First-principles data

When NbMoN2 (P63/mmc) is calculated with HSE06, the calculated bandgap energy is 0.0 eV. We ran PBEsol on neutral H at an interstitial site (H_i) in InMnGaF6 (indium manganese gallium fluoride) (No. 149) (relative to the pure elements, supercell of 27 atoms) and found that its energy of formation is 1.7 eV. We ran r²SCAN+SOC on the (1 1 0) facet of VCrIrSi (vanadium chromium iridium silicide) (No. 216) (film thickness 4.1 Å) (remark: doubtful: it includes the strain energy of another functional's geometry) and found that its E_surf is 1.9 J m-2. We ran r²SCAN+SOC on In5As4Sb (No. 44) (remark: doubtful: it includes the strain energy of another functional's geometry) and found that its formation energy per atom is -0.4 eV/atom. We ran optPBE-vdW on the Zr-Cr-Pt compound Zr8Cr3Pt (No. 21) and found that its DOS near E_F (about ±0.4 eV) is 1.406 states/eV per atom, its near-E_F spin polarization is -1.32 % and its largest single-site spin moment (m_max) is 1.429 μ_B. When Pt substituting for Au (8-fold site) in Mg4Au3Bi (R-3m) (16.7% Pt) is calculated with AM05, the DOS near E_F (about ±0.4 eV) is 0.305 states/eV per atom. When the (10-10) surface of Mg3Y3RhPd2 (P-62m) (6.3 Å film) is calculated with r²SCAN+D3(BJ)-ATM, the electron work function is 3.2 eV. When SrMgP2O7 (C2) is calculated with PBEsol, the mean interatomic distance between strontium and its 6 nearest neighbouring atoms is 2.494 Å and the mean interatomic distance between magnesium and its 6 nearest neighbouring atoms is 2.133 Å. We ran PBEsol on Ca2CuFeO3Se (P4/nmm) and found that its incompressibility is 95 GPa. When a neutral Se self-interstitial (Se_i) in FeCo2NiSe6 (iron cobalt nickel selenide) (No. 146) (simulation box of 30 atoms) is calculated with vdW-DF-C09, the DOS near E_F (about ±0.4 eV) is 0.728 states/eV per atom. We ran HSE06 on the (11-20) facet of La3N2S (No. 164) (film thickness 7.6 Å) (remark: doubtful: it includes the strain energy of another functional's geometry) and found that its E_surf is 1.0 J m-2. We ran r²SCAN+SOC on Mg-site Mn (Mn_Mg) (next to 5 Au, 3 In and 6 Mg) in Mg-Au-In compound Mg4Au3In (No. 166) (dopant: Mn, 25%) and found that its DOS near E_F (about ±0.4 eV) is 0.311 states/eV per atom, its total spin magnetic moment of the cell is 4.071 μ_B, its largest single-site spin moment (m_max) is 4.070 μ_B and its max. abs. orbital moment on a single atom is 0.019 μ_B. We ran rVV10 on PuBr3-type NdBr3 and found that its mean atomic volume is 30 Å3/atom. We ran HSE06 on the (1 0 0) facet of Zr2WSi2 (zirconium tungsten silicide) (No. 127) (film thickness 13.3 Å) and found that its electron work function is 3.9 eV. When a 2D form of TiSnPtS6 (titanium tin platinum sulfide) (No. 8) (1-layer slab) is calculated with r²SCAN+rVV10, the formation energy per atom is -0.8 eV/atom. We ran r2SCAN on Pb2Sn2HgS5 (lead tin mercury sulfide) (No. 8) and found that its mean atomic volume is 26 Å3/atom. We ran HSE06 on Ga-site In (In_Ga) in MgGa2SiN4 (No. 121) (1/10 substitution) and found that its calculated largest gap near E_F is 3.978 eV and its calculated energy gap between occupied and unoccupied states is 3.978 eV. When the Fe-Pd-Pt compound Fe4PdPt4 (No. 139) is calculated with r2SCAN, the mass density is 14.46 g cm⁻³, the mean interatomic distance between palladium and its 12 nearest neighbouring atoms is 2.740 Å and the mean interatomic distance between platinum and its 12 nearest neighbouring atoms is 2.720 Å. When ε-Ti2N (P42/mnm) is calculated with r2SCAN, the a-axis lattice constant is 4.943 Å, the lattice parameter c is 3.028 Å, the mass density is 4.926 g cm⁻³, the average nearest-neighbour interatomic distance is 2.075 Å and the mean interatomic distance between titanium and its 3 nearest neighbouring atoms is 2.076 Å. Experiment gives Ti2N (P42/mnm) a = 4.94, c = 3.03 Å (ε, tetragonal) and a density of 4.913 g/cm³ (X-ray density). When a neutral vacant La site (Va_La) (next to 2 As and 4 Se) in La2AsSe (No. 59) (relative to the pure elements, supercell of 32 atoms) is calculated with PBEsol (remark: doubtful), the energy of formation is 3.4 eV. We ran r2SCAN on Ga substituting for Cu in MnPtCu2 (I4/mmm) (10% Ga) and found that its DOS near E_F (about ±0.4 eV) is 0.322 states/eV per atom, its near-E_F spin polarization is -15.46 %, its total spin magnetic moment of the cell is 21.3 μ_B and its largest single-site spin moment (m_max) is 4.059 μ_B. We ran LDA on Ga-site Fe (Fe_Ga) (site 3 of 3) in Ga3Al4N7 (gallium aluminum nitride) (No. 8) (1/6 substitution) and found that its total spin magnetic moment of the cell is 5 μ_B and its largest single-site spin moment (m_max) is 3.869 μ_B. When Ag substituting for Pd in Mg4Pd3 (R-3) (1 in 12) is calculated with r2SCAN (remark: doubtful), the DOS near E_F (about ±0.4 eV) is 0.358 states/eV per atom. When BaYF5 (barium yttrium fluoride) (No. 71) is calculated with LDA, the calculated bandgap energy is 6.1 eV. When the (1 1 0) facet of LiAlSe2 (lithium aluminum selenide) (No. 122) (film thickness 10.3 Å) is calculated with HSEsol, the calculated smallest valence-to-conduction band gap at the same k-point is 3.603 eV. In experiments on bulk LiAlSe2 (Pna21), the band gap is 3.6 eV (powder, optical band gap). We ran mBJ on Hg4TeSO8 (No. 3) and found that its calculated bandgap energy is 2.1 eV. When P substituting for S (next to 2 Cd, 1 Cu and 1 Ga) in CuCdGaS3 (Cm) (1 in 18) is calculated with r2SCAN, the a-axis lattice constant is 12.90 Å, the b is 3.820 Å, the lattice parameter c is 5.585 Å, the average distance from the impurity site to the 4 nearest atoms is 2.350 Å and the volumetric strain based on volume per atom is 0.285 %. When a neutral vacant Co site (Va_Co) in Ta-Co-Al compound TaCo2Al5 (No. 139) (relative to the pure elements, supercell of 40 atoms) is calculated with MS-B86bl (remark: doubtful: it includes the strain energy of another functional's geometry), the energy of formation is 1.6 eV. When the Ta-Nb-Mo compound Ta3NbMo4 (No. 229) is calculated with HSE06, the formation energy per atom is -0.2 eV/atom. When CoIr5Cu2Al6 (Pm) is calculated with HSE06, the DOS near E_F (about ±0.4 eV) is 0.364 states/eV per atom, the near-E_F spin polarization is -3.12 % and the largest single-site spin moment (m_max) is 2.050 μ_B. We ran PBEsol+DMFT on the (0001) facet of Ru-Co compound Ru2Co (No. 164) (film thickness 18.9 Å) and found that its largest local d moment surviving at long times in the paramagnet is 0.511 μ_B, its largest instantaneous d-shell magnetic moment is 1.609 μ_B and its ratio of the quasiparticle effective mass to the band mass is 1.514. We ran PBEsol on the (1 0 0) facet of RuO2 (ruthenium oxide) (No. 136) (film thickness 11.2 Å) and found that its E_surf is 1.7 J m-2.